r2SCAN+rVV10 gives tetragonal Mn2YP2 (I4/mmm) a density of 5.60 g/cm³, an energy above competing phases of 154 meV/atom, a cohesive energy of 4.63 eV/atom and a states at Fermi level of 0.52 per eV per atom.

DFT (r2SCAN) gives hexagonal Hg2La (P6/mmm) a shear modulus of 25 GPa and a Young's modulus of 66 GPa.

r2SCAN+D4 predicts that the (0001) face of trigonal VTe2 (vanadium ditelluride) (P-3m1) has a work function of 5.15 eV. Measurements on VTe2 (P-3m1) find a work function of 4.7 eV (film, 1 layer, (001) face, 300 K, synchrotron photoemission).

r2SCAN+rVV10 predicts that monoclinic Ta2IrO7 (C2/c) has a largest atomic moment of 0.25 μB, a magnetisation of 0.00 T, a size of the spin polarisation at Fermi level of 0.00 % and a lead of parallel spins over the best other order of -12 meV per magnetic atom.

r2SCAN+rVV10 gives triclinic Au5Ge2As3 (P1) a net magnetic moment of 0.00 μB/atom.

r2SCAN+rVV10 gives the (211) surface of NaYAu2As2 (Pnnm) a surface energy of 0.88 J/m2.

DFT (r2SCAN) predicts that trigonal Ca(ClO4)2 (calcium perchlorate) (P-3) has a bulk modulus of 13 GPa.

derived from r2SCAN and from the RPA on the volume (on r2SCAN's orbitals) predicts that Ag2InI5 (C2) has a shrinkage by the RPA of 5.9 %.

r2SCAN+U predicts that trigonal TiMg2O3 (P-3m1) has a largest atomic moment of 1.21 μB and a magnetisation of 0.00 T.

PBEsol+DMFT at 600 K with a fixed double counting gives tetragonal AlFeCr (P4/nmm) (double counting: fixed, kelvin: 600) a magnetic ions' share of the states at the poorer edge of the gap by DMFT, taken as 0 if there is no gap or a wide band sets it of 0.00 %.

r2SCAN+rVV10 predicts that Y2TaTe5 (P-1) has a density of 6.34 g/cm³, an energy above competing phases of 96 meV/atom, a cohesive energy of 4.81 eV/atom and a states at Fermi level of 0.14 per eV per atom.

hybrid DFT (HSE06) predicts that tetragonal MnHgTe (P4/nmm) has a largest atomic moment of 4.44 μB, a magnetisation of 0.00 T and a lead of parallel spins over the best other order of -217 meV per magnetic atom.